First-principles data

Formula	Space group	System	Functional	Remark	Result	experiment
Sr4Bi2O	I4mm	-	HSE06 hybrid DFT	-	computed energy band gap 1.50 eV	-
Pb3SSe2(100) slab	#11	14.8-Å-thick slab	DFT (PBEsol)	-	computed lowest direct bandgap 0.573 eV	-
Co3IrZr2	#166	copper-for-iridium substitution (Cu_Ir), on 1 of 4 sublattice sites	r2SCAN meta-GGA	-	lattice parameter along the a axis 4.839 Å; lattice constant c 13.06 Å; relative change in volume per atom 3.295 %	-
ScCo2NiC	P4/mmm	neutral Sc-on-Ni antisite, 30-atom cell	DFT (PBEsol)	-	mean density of states in a window of roughly ±0.4 eV centred on EF 0.576 states/eV per atom	-
Ba2Cu4Ge3Sn	#115	neutral copper-on-germanium antisite (Cu_Ge) (4-fold site), 30-atom supercell, elemental reference states	BEEF-vdW	doubtful: it includes the strain energy of another functional's geometry	E_form 0.36 eV	-
CoInRhSc	#216	silver-for-indium substitution (Ag_In), on 1 of 8 sublattice sites	r2SCAN meta-GGA	-	mean density of states in a window of roughly ±0.4 eV centred on EF 0.412 states/eV per atom	-
CaGaInLa(110) slab	#216	10.7-Å-thick slab	rVV10	-	work function Φ 3.42 eV	-
Ag2CsHfRbSe4	#3	bismuth-for-hafnium substitution (Bi_Hf), on 1 of 4 sublattice sites	DFT-LDA	doubtful: it includes the strain energy of another functional's geometry	energy of substitution 4.99 eV	-
B2 ScZn(110) slab	#221	4.7-Å-thick slab	r2SCAN meta-GGA	-	mean density of states in a window of roughly ±0.2 eV centred on EF 1.494 states/eV per atom	-
P2Si	-	freestanding sheet	DFT-LDA	-	ionization energy 5.78 eV	-
HfSc14Ti	#38	neutral interstitial titanium (Ti_i), 32-atom supercell, elemental reference states	r2SCAN meta-GGA	-	E_form 0.95 eV	-
KO3Ta	#15	-	HSE06 hybrid DFT	-	lattice parameter along the a axis 11.66 Å; cell parameter along the b axis 10.67 Å; lattice constant c 5.259 Å	-
Fe3Pt2(001) slab	#139	9.2-Å-thick slab	r2SCAN meta-GGA	-	mean density of states in a window of roughly ±0.2 eV centred on EF 0.974 states/eV per atom; spin polarization near the Fermi level -71.11 %; maximum site-projected spin moment 3.267 μ_B	-
PtNiAgAl3	P3m1	neutral Pt vacancy, 24-atom cell	DFT (PBEsol)	-	mean density of states in a window of roughly ±0.4 eV centred on EF 0.370 states/eV per atom	-
IO6PbSc	#149	-	mBEEF	-	computed energy band gap 2.35 eV	-
BaBi5(100) slab	#71	7.6-Å-thick slab	r2SCAN meta-GGA	doubtful: the cell's symmetry or starting geometry may have kept it from a lower structure	work function Φ 3.88 eV	-
Hf2PdNi3Al2	P3m1	neutral Pd interstitial, 32-atom cell, from the pure elements	PET-OMat-S (machine-learned potential)	-	E_form 0.11 eV	-
KNa4I5	I4/mmm	(110) surface, 9.8 Å film	MS-PBEl	-	electron affinity 1.41 eV	-
inverse trirutile Cr2O6W	-	-	HSE06 hybrid DFT	not the ground state	mean atomic volume 10.3 Å3/atom	volume = 10.28 Å³/atom (diffraction)
BaPt2Cd4	P42/mnm	Zn substituting for Cd, 1 in 16	r2SCAN meta-GGA	-	lattice parameter along the a axis 8.417 Å; lattice constant c 4.438 Å; mean distance between the dopant and its 9 nearest neighbours 2.942 Å; relative change in volume per atom -1.086 %	-
Ni2YZn4	#136	-	MACE-MPA-0 (machine-learned potential)	-	elastic tensor component C44 40.34 GPa; Poisson's ratio (Voigt–Reuss–Hill average) 0.349; longitudinal acoustic velocity (polycrystalline average) 4.290 km s⁻¹; polycrystalline shear wave velocity 2.066 km s⁻¹; Debye temperature from elastic constants 276.8 K	-
InSiTe3	-	phosphorus-for-silicon substitution (P_Si) in a sheet, on 1 of 6 sublattice sites	HSE06 hybrid DFT	-	work function Φ 4.49 eV	-
As2GeZn	#40	-	r2SCAN meta-GGA	-	lattice parameter along the a axis 8.039 Å; cell parameter along the b axis 8.010 Å; lattice constant c 11.27 Å; crystal density 5.270 g/cm^3; average distance from each atom to its closest neighbor 2.423 Å; avg. distance from Ge to its 4 NNs 2.473 Å	As2GeZn (chalcopyrite, I-42d): density = 5.32 g/cm³
Sc3Zn4Al2	C2/m	-	r2SCAN+D3(BJ)-ATM	-	mean atomic volume 17.3 Å3/atom	-
Se8Sn2TaV	#10	bismuth-for-selenium substitution (Bi_Se) (next to 1 Sn and 2 Ta), on 1 of 16 sublattice sites	r2SCAN+D3(BJ)	-	mean distance between the dopant and its 3 nearest neighbours 2.855 Å; relative change in volume per atom 5.282 %	-
Fe3Sn(111) slab	#221	8.6-Å-thick slab	TM	-	mean density of states in a window of roughly ±0.2 eV centred on EF 0.677 states/eV per atom; spin polarization near the Fermi level -21.22 %; maximum site-projected spin moment 2.399 μ_B	-
As2CdSr2(100) slab	#36	4.4-Å-thick slab	HSE06 hybrid DFT	-	computed energy band gap 0.83 eV	-
SrLaIr	P3m1	neutral La-on-Ir antisite, 27-atom cell, from the pure elements	HSE06 hybrid DFT	doubtful: it includes the strain energy of another functional's geometry	E_form 2.02 eV	-
Fe2Pd5	C2/c	(001) surface, 7.0 Å film	HISS	-	computed energy band gap 0.00 eV	-
Co3FePd2(10-10) slab	#164	9.0-Å-thick slab	HSE06 hybrid DFT	-	mean density of states in a window of roughly ±0.2 eV centred on EF 0.281 states/eV per atom; spin polarization near the Fermi level -15.72 %; maximum site-projected spin moment 3.204 μ_B	-
Fe4Pd3Pt2(001) slab	#12	15.3-Å-thick slab	r2SCAN+rVV10	-	mean density of states in a window of roughly ±0.2 eV centred on EF 0.668 states/eV per atom; spin polarization near the Fermi level -65.01 %; maximum site-projected spin moment 3.420 μ_B	-
pyrite-type O2Sn	-	silicon-for-oxygen substitution (Si_O), on 1 of 16 sublattice sites	HSE06 hybrid DFT	-	computed largest gap near EF 1.328 eV; computed occupied-unoccupied gap 1.103 eV	undoped O2Sn (P42/mnm): band gap = 3.62 eV (300 K)